DFT results

TiCd2Se2S2 (Fmm2, #42)
functional: LDA
electron effective mass: 0.62 mₑ

Ca2ScN3 (calcium scandium nitride) (Immm, #71)
functional: MACE-MPA-0 (machine-learned potential)
remark: without LO-TO splitting
highest-frequency Γ mode without LO–TO splitting: 375 cm⁻¹

KCuO (I4/mmm), +3% biaxial strain in the (001) plane
functional: HSE06
volume per atom: 21 A^3/atom
lab value: unstrained KCuO (I4/mmm): volume 19.82 Å³/atom (diffraction)

SrBaSbF (P4/nmm, #129)
functional: EV93
hole effective mass (harmonic mean over directions): 0.866 mₑ

CdHgZn2S4 (cadmium mercury zinc sulfide) (R3m, #160)
functional: HSE06
computed min. direct gap: 1.656 eV
hole effective mass (harmonic mean over directions): 0.446 mₑ

ZrTa2W3 (P4/mmm)
functional: PBEsol
volume per atom: 17 A^3/atom

Pd2RhAl intermetallic (P4/mmm, #123)
functional: r2SCAN+rVV10
formation enthalpy: -0.5 eV per atom

rock-salt InN (Fm-3m)
functional: HSE06
volume per atom: 12 A^3/atom
lab value: InN (P63mc): volume 15.39 Å³/atom (diffraction)

Al5P2AsBi2 (I-4m2, #119)
functional: PET-MAD-S 1.6 (machine-learned potential)
volume per atom: 25 A^3/atom

NaRhF6 (sodium rhodium fluoride) (R-3, #148), under biaxial strain of -1.6% in the (0001) plane
functional: PBEsol
volume per atom: 15 A^3/atom

ScPOTeSe2 (P1, #1)
functional: PBEsol
remark: doubtful
static dielectric constant ε_0: 15

TaW intermetallic (Fd-3m, #227)
functional: LDA
volume per atom: 16 A^3/atom

AgZn2AlTe4 (I-42m)
functional: optPBE-vdW
lowest ω_opt(Γ) (< 0 if imaginary): 38.00 cm⁻¹

Mg2K2PAs (P4mm, #99)
functional: r2SCAN
electron effective mass: 0.20 mₑ

HfTiLi (P4/nmm)
functional: MS-PBEl
volume per atom: 20 A^3/atom

AlB2PAs2 (Imm2, #44), +2.4% strain applied along the [010] axis
functional: PBEsol
lowest ω_opt(Γ) (< 0 if imaginary): 141.4 cm⁻¹
lattice thermal conductivity (κ_xx + κ_yy + κ_zz)/3 at 300 K: 91.28 W/(m K)
Tr(κ_L)/3 at 300 K with zero isotopic mass variance: 92.14 W/(m K)

Ta2MoPt (Fm-3m)
functional: LDA
mean density of states in a window of roughly ±0.2 eV centred on E_F: 1.037 states/eV per atom
avg. Fermi velocity v_F: 3.887 10⁵ m/s

Sr3Na3P2Sb (P-62m, #189)
functional: PBEsol
remark: doubtful
⟨ε_∞⟩: 8.690
lattice thermal conductivity (κ_xx + κ_yy + κ_zz)/3 at 300 K: 1.657 W/(m K)
basal-plane (⊥ c) lattice thermal conductivity at T = 300 K: 1.659 W/(m K)
lattice thermal conductivity κ_L along c at 300 K: 1.653 W/(m K)
Tr(κ_L)/3 at 300 K with zero isotopic mass variance: 1.659 W/(m K)
n_avg (long-wavelength limit, mean over directions): 2.948

RbKAuAs (rubidium potassium gold arsenide) (P21/m, #11), under biaxial strain of -1.5% in the (010) plane
functional: MS2
computed E_gap: 1.1 eV

IrRu3 intermetallic (Cmmm, #65)
functional: r2SCAN+SOC
volume per atom: 14 A^3/atom

Mg3Hg3S4Se2 (P4mm)
functional: PBEsol
lowest ω_opt(Γ) (< 0 if imaginary): 27.98 cm⁻¹

ZrPtCoZn intermetallic (I-4m2, #119)
functional: WC
magnetic moment per atom: 0.3 μ_B/atom

Zn2MgSe2Te (Imm2, #44)
functional: PBEsol
remark: without LO-TO splitting
highest-frequency Γ mode without LO–TO splitting: 279 cm⁻¹

tellurium disulfide (TeS2) (C2, #5), [001], [010] shear strain component = +2.25%
functional: r2SCAN+D3(BJ)
remark: doubtful: it relaxed to a cell whose proportions differ from the given one's by over 8%
ΔE vs. the undeformed cell: 0.986 meV/atom
shearing stress: 0.516 GPa

YTiNb2Ge2 (P4mm)
functional: SCAN
volume per atom: 19 A^3/atom

Ti2TaAl intermetallic (Fm-3m, #225)
functional: PBEsol
elastic tensor component C44: 81.21 GPa
direction-averaged ω_p: 4.233 eV
directionally averaged resistivity–mean free path product: 9.492 10⁻¹⁶ Ω m²
Poisson's ratio ν_H in the Hill approximation: 0.327
polycrystalline longitudinal sound velocity: 5.332 km/s
polycrystalline shear wave velocity: 2.701 km/s

ScZrRuCo intermetallic (P4mm, #99), under biaxial strain of +1.2% in the (100) plane
functional: r2SCAN
lowest ω_opt(Γ) (< 0 if imaginary): 118.2 cm⁻¹

In3Ga2As5 (indium gallium arsenide) (I-4m2, #119), at the lattice parameters of In3Ga2P5
functional: r2SCAN
average nearest-neighbor distance: 2.452 Å
mean As-site bond distance (CN = 4): 2.481 Å

SrCaSc4O8 (strontium calcium scandium oxide) (F-43m, #216)
functional: PBEsol
bulk modulus B: 140 GPa

InAl2N3 (indium aluminum nitride) (I-4m2, #119), -3% strain applied along the [110] axis
functional: PET-MAD-S 1.6 (machine-learned potential)
ΔE vs. the undeformed cell: 5.271 meV/atom
uniaxial normal stress (compression negative): -4.478 GPa

CeFeGe3 (I4mm), at 2.5 GPa
functional: PET-OMat-S (machine-learned potential)
lowest ω_opt(Γ) (< 0 if imaginary): 103.7 cm⁻¹

Cu2AgAu intermetallic (P2/m, #10)
functional: MS-PBEl
volume per atom: 14 A^3/atom